## cubic KNbO3, +0.75% (001) biaxial strain
AM05 results
computed Eg^dir: 2.139 eV

## rhombohedral I3Sb [R-3, No. 148]
PBE+D3 results
computed energy gap: 2.0 eV
experiment: band gap = 2.2 eV

## O8TiV3 [C2/m, No. 12], [100]–[010] shear strain: +0.75%
DFT-PBEsol results
magnetic moment: 0.2 μB per atom

## CuS [Cccm]
DFT-PBEsol results
ΔEf: -0.2 eV atom⁻¹
experiment: CuS (hexagonal, P63/mmc): formation enthalpy = -53 kJ/mol

## GeIrPtSi [Pmn21, No. 31], under uniaxial strain of -2% in the [010] direction
DFT-PBEsol results
mean atomic volume: 15 Å^3/atom

## Li [Fm-3m, No. 225]
DFT-PBEsol results
lattice parameter a: 4.322 angstrom
density: 0.571 g cm⁻³
average distance from each atom to its closest neighbor: 3.056 angstrom
shortest Li–X distance (X in the first shell): 3.056 angstrom
d_max from Li to its first coordination shell: 3.056 angstrom
experiment: a = 4.388 Å (γ, fcc, cold worked, below -201 C), density = 0.5445 g/cm³ (ccp, 78 K)

## I6TiV [P-31m, No. 162], +1% [0001] uniaxial strain, lateral dimensions fixed
LDA (VWN) results
magnetic moment: 0.3 μB per atom

## CdO6Sn5 [Pmm2, No. 25], -4.5% (001) biaxial strain
PBE+D3(BJ) results
mean atomic volume: 16 Å^3/atom

## CrHfMo2 [P2/m, No. 10], [010]–[100] shear strain: +3.38%
DFT (r2SCAN) results
DOS within ~0.2 eV of EF: 0.817 states/eV per atom
Fermi-surface average of vF: 4.520 10⁵ m/s

## zinc-blende InAs [F-43m], -1% biaxial strain in the (001) plane
SevenNet-l3i5+D3(BJ) (machine-learned potential) results
mean atomic volume: 28 Å^3/atom
experiment: unstrained InAs (F-43m): volume = 27.79 Å³/atom (diffraction)

## FeS4Ta [P-6m2, No. 187], +4.5% biaxial strain parallel to (0001), zero out-of-plane strain
rev-vdW-DF2 results
average distance from each atom to its closest neighbor: 2.413 angstrom
shortest Ta–X distance (X in the first shell): 2.495 angstrom
d_max from Ta to its first coordination shell: 2.495 angstrom

## AuNiSi2 [Pmn21, No. 31]
DFT (LDA) results
DOS within ~0.2 eV of EF: 0.355 states/eV per atom

## PtCu [Pmmn]
RPBE results
mean atomic volume: 14 Å^3/atom

## Ag3KSe2 [C2/m, No. 12], +1.5% (010) biaxial strain
DFT (r2SCAN) results
d_max from Ag to its first coordination shell: 3.191 angstrom
strain perpendicular to the (010) plane: -1.020 %

## IrPt3Si4 [Cm, No. 8], under uniaxial strain of -0.5% in the [001] direction
DFT-PBEsol results
DOS within ~0.4 eV of EF: 0.220 states/eV per atom
strain energy: 0.263 meV atom⁻¹
axial stress under uniaxial loading (tensile positive): -1.142 GPa

## ZnIn2O4 [Pnma], +2.4% uniaxial strain along [100], other dimensions held
DFT-PBEsol results
effective mass of electrons: 0.21 m0